B-Ta<sub>2</sub>O<sub>5</sub>, tantalum-site gallium (Ga<sub>Ta</sub>), 12.5% Ga doping; TM; calculated gap between filled and empty levels 0.638 eV
Heusler NbCo<sub>2</sub>Al (space group Fm-3m); r2SCAN; density of states within about 0.2 eV of the Fermi level 0.208 states/eV per atom; mean Fermi velocity 4.518 10⁵ m/s; spin polarisation near the Fermi level 99.98 %; largest spin moment on one atom 1.166 μB [experiment: ordered moment = 0.67 μB (for Co)]
MgLaPdSi<sub>2</sub> (space group I-4m2), neutral magnesium on the palladium site (Mg<sub>Pd</sub>), 25-atom host supercell; BEEF-vdW; density of states within about 0.4 eV of the Fermi level 0.309 states/eV per atom
Co2PtNi2 (space group C2/m), (001) surface, 4.0 Å film; HSE06 (remark: doubtful: it includes the strain energy of another functional's geometry); surface energy 1.82 J/m2
Ba<sub>4</sub>SbBiO (space group I4mm), (1 0 0) slab, film thickness 10.4 Å; r²SCAN+D4; surface energy 0.61 J/m2
Sc<sub>3</sub>In<sub>2</sub>Se<sub>6</sub> (space group C2/m); SevenNet-0 (machine-learned potential); shear modulus (Hill average) 15.25 GPa; Young's modulus (Hill average) 39.01 GPa; Poisson's ratio (Hill average) 0.279; longitudinal speed of sound in a polycrystal 3.254 km/s; transverse speed of sound in a polycrystal 1.800 km/s; elastic Debye temperature 199.3 K
Ir<sub>2</sub>HgO<sub>6</sub> (space group P-31m), neutral iridium self-interstitial (Ir<sub>i</sub>), 27-atom host supercell; SCAN; density of states within about 0.4 eV of the Fermi level 0.550 states/eV per atom; spin polarisation near the Fermi level 2.18 %; net spin moment of the cell 1.891 μB; largest spin moment on one atom 0.199 μB
Ca3RuO6 (space group R-3); AM05; largest spin moment on one atom 1.270 μB
CrRh8 (space group I4/mmm), neutral Rh vacancy (next to 2 Cr and 10 Rh), 27-atom cell; HSE06; density of states within about 0.4 eV of the Fermi level 0.835 states/eV per atom
Y<sub>3</sub>BiTe<sub>2</sub> (space group C2/m); PET-OMAD-S (machine-learned potential); bulk modulus 61 GPa
Ga<sub>3</sub>AlP<sub>3</sub>Sb (space group R3m), (11-20) slab, film thickness 9.9 Å; r2SCAN; surface energy 0.69 J/m2
TiMo2SiC4 (space group P3m1); PBEsol; elastic constant C33 235.4 GPa; elastic constant C44 66.42 GPa; Poisson's ratio (Hill average) 0.378; longitudinal speed of sound in a polycrystal 7.253 km/s; transverse speed of sound in a polycrystal 3.216 km/s; elastic Debye temperature 470.7 K
Mn4RhCo3 (space group I4/mmm), (100) surface, 8.1 Å film; BEEF-vdW; density of states within about 0.2 eV of the Fermi level 1.109 states/eV per atom; spin polarisation near the Fermi level 24.38 %; largest spin moment on one atom 3.491 μB
stannite CuMn<sub>2</sub>InSe<sub>4</sub>; r2SCAN; largest spin moment on one atom 4.354 μB
InCrS<sub>3</sub>, neutral sulfur vacancy (V<sub>S</sub>) (next to 1 Cr and 2 In) in a sheet, 20-atom host supercell; r²SCAN+rVV10; calculated widest gap near the Fermi level 0.746 eV; calculated gap between filled and empty levels 0.746 eV
HfZrN<sub>2</sub>O (space group I4mm); TPSSh (remark: doubtful: it includes the strain energy of another functional's geometry); energy of mixing from Zr2N2O and Hf2N2O in the I4/mmm structure 1.204 meV/atom
HfNi<sub>2</sub>B<sub>2</sub> (space group I4/mmm), (1 0 0) slab, film thickness 5.1 Å; PBEsol; surface energy 3.33 J/m2
glaserite-type Rb<sub>3</sub>NaRu<sub>2</sub>O<sub>8</sub>, oxygen-site chlorine (Cl<sub>O</sub>) (2-fold site), substituted fraction x = 1/24; RS-DDH; net spin moment of the cell 13 μB; largest spin moment on one atom 1.378 μB
KCN6O2 (space group P-1), (010) surface, 12.1 Å film; MS1 (remark: doubtful: it includes the strain energy of another functional's geometry); surface energy 0.09 J/m2
MnFe<sub>2</sub>Pt<sub>8</sub> (space group C2/m), (1 0 0) slab, film thickness 13.3 Å; HSE06; magnetic moment 1.27 μB/atom
Zr<sub>3</sub>Zn<sub>4</sub>In<sub>2</sub> (space group C2/m), (1 1 0) slab, film thickness 7.9 Å; r2SCAN; mean distance to the nearest neighbour 2.678 Å; distance between the film's outermost nuclei 6.869 Å; shortest distance between two atoms 2.472 Å
FeSi-type OsSi; G0W0+BSE; median energy of the optical transitions 3.580 eV
CaLaY<sub>2</sub>In<sub>8</sub> (space group R3m); r2SCAN; volume 26.1 Å³/atom
SnSi4C2Ge3 (space group Imm2); r²SCAN+D3(BJ); formation energy 0.27 eV/atom